When Ti4SnC2Se [P-6m2] (at 20 GPa) is calculated with PET-OMAD-S (machine-learned potential), the volume is 12.4 Å³/atom.
We ran r2SCAN meta-GGA on CrCo2Ge [#123] (at 2 GPa) and found that its volume is 11.5 Å³/atom.
When Ag2TlNbO4 [#121] is calculated with r2SCAN meta-GGA (remark: doubtful: it relaxed to a cell whose proportions differ from the given one's by over 8%), the volume is 16.7 Å³/atom.
We ran r2SCAN meta-GGA on Sc8AsP3Te4 [R-3m] and found that its volume is 22.2 Å³/atom.
We ran PET-OMat-S (machine-learned potential) on YSc5SiSe3S2 [#8] and found that its volume is 20.4 Å³/atom.
When ordered GeZr0.5Ti0.5O3 [#6] is calculated with HSE06 hybrid DFT, the volume is 13.3 Å³/atom.
When Pt5Au [#65] is calculated with EAM (force field), the volume is 15.4 Å³/atom.
We ran r2SCAN meta-GGA on ordered Sn0.5Si3Ge2.5C [#160] and found that its volume is 18.9 Å³/atom.
We ran PET-OMAD-S (machine-learned potential) on IrRh6In [#123] ([001] axis strained uniaxially by -1.5%) and found that its volume is 14.1 Å³/atom.
When Zr6NiSn2 [P-62m] is calculated with GAM, the volume is 21.6 Å³/atom.
When Fe3Si2 [#166] (-0.75% biaxial strain parallel to (0001)) is calculated with PET-OMat-S (machine-learned potential), the volume is 12.4 Å³/atom.
Experimentally, TiPd (Pm-3m) has a volume of 16.08 Å³/atom (diffraction). When B2 TiPd [Pm-3m] is calculated with SCAN, the volume is 15.5 Å³/atom.
When Ti5TaSb2 [P-4m2] (+2% uniaxial strain along [001]) is calculated with r2SCAN meta-GGA, the volume is 17.9 Å³/atom.
When Mn4Rh4Ir3PtSi4 [#215] is calculated with r2SCAN meta-GGA, the volume is 13.4 Å³/atom.
We ran HSE06 hybrid DFT on CsK2MnS4 [#121] and found that its volume is 33.2 Å³/atom.
We ran GFN1-xTB (tight binding) on In2Ga5P7 [#160] ([0001] axis strained uniaxially by +4.5%) and found that its volume is 23.8 Å³/atom.